BLYP run on Ba2CdS3 [Pnma] finished: cell volume per atom = 30.4 Å3/atom; vs expt.: volume = 27.77 Å³/atom (diffraction)
TM run on triclinic Pd2TeSeS2 [P1], P1 order with 44% unlike pairs (remark: doubtful: it includes the strain energy of another functional's geometry) finished: enthalpy of formation = -0.25 eV atom⁻¹
DFT-r2SCAN run on ZrAgIn [P-62m] finished: elastic tensor component C33 = 134.0 GPa, elastic tensor component C44 = 65.16 GPa, ν (Hill average) = 0.307, speed of sound (longitudinal, polycrystalline) = 4.485 km/s, polycrystalline transverse sound velocity = 2.367 km/s, Θ_D (elastic) = 288.3 K
DFT-r2SCAN run on trigonal Sr3Ga3Si2SbO14 [P321], on the lattice of Ba3Ga3Si2SbO14 finished: calculated E_g^dir = 3.958 eV